* LaPdGeSi2 in I4mm: DFT-r2SCAN enthalpy of formation -0.70 eV atom⁻¹
* MgAs2O6 in P-31m, pH: 7: a Pourbaix diagram (r2SCAN, with tabulated energies of ions and oxides) Gibbs free energy relative to the stable Pourbaix phases at 1.23 V and pH 7 0.11 eV atom⁻¹, proportion of atoms other than O and H forming aqueous or gaseous species at 1.23 V and pH 7 100 %, volume of oxygen-bearing solid decomposition products relative to the original volume at 1.23 V and pH 7 0.0
* K3BiS3 in P213: DFT-HSE06 calculated E_gap 3.41 eV
* NbO2Br in Pbcm: DFT-HSE06 calculated E_gap 2.64 eV
* EuMg2N2 in P-3m1: the Hubbard-I limit (on PBEsol, with multiplets scaled to measurement) Hubbard-I f-ion valence 2
* CuIn5Se8 in P-42m, (001) surface: the study of adsorption in HSE06+D4 (starting from r2SCAN+rVV10's structures) CO adsorption energy (HSE06+D4) -0.55 eV
* Si(111) with coverages θ_I = 2/3 and θ_H = 1/3 at strain ε = +0.5%: VASP (PBE) (remark: counted from the hydrogen-terminated face) surface stress change -0.739 N/m
* ZrAs2O7 in C2/c: DFT-r2SCAN optical dielectric constant calculated with r2SCAN 2.91
* chalcopyrite LiGaTe2 in I-42d: DFT-HSE06 calculated E_gap 2.50 eV; vs experimental value: band gap 2.41 eV (chalcopyrite, single crystal, 298 K)
* EuF3 in P63/mmc: DFT-PBEsol Hubbard-I f-to-conduction-band excitation energy 9.6 eV
* CuGaSe2, doped with 10^20.2 cm⁻³ Be, grown at 950 °C with anion share 1 and copper share 1 and 10^0 bar of hydrogen, annealed at 600 °C: HSE (33% exact exchange) defect energies in mass action log₁₀(p/cm⁻³) 20.08, supersaturation in energy terms -0.0918 eV
* CsNiAs(001) surface in Pnma: DFT-r2SCAN E_surf 0.22 J/m2
* Cu2GeI4 in C2/m: optB86b-vdW net magnetic moment μ 0.00 μ_B/atom
* LaMgSi in P4/nmm: DFT-r2SCAN crystallographic density Dx 4.35 g/cm³, atomization energy per atom 4.02 eV atom⁻¹, density of states at the Fermi energy 0.291 per eV per atom
* Li4SiTe2S2 in Pnma: DFT-r2SCAN mean atomic volume 22.6 Å^3/atom
* RbYCu2Sb2(0001) surface in P-3m1: DFT-r2SCAN E_vac − EF 1.15 eV